Ba$_2$TiSnO$_6$ [Fm$\bar{3}$m] by DFT (PBEsol) => volume 13.4 Å³/atom
Cu$_4$NH [P$\bar{4}$3m], +1.2% biaxial strain in the (001) plane by PET-OMat-S (machine-learned potential) => volume 10.9 Å³/atom
ZnIn$_6$SiN$_8$ [Pm] by WC => volume 14.7 Å³/atom
rutile hafnium dioxide [P4$_2$/mnm] by DFT (r2SCAN) => volume 12.4 Å³/atom; vs measured: HfO2 (P21/c): volume 11.53 Å³/atom (diffraction)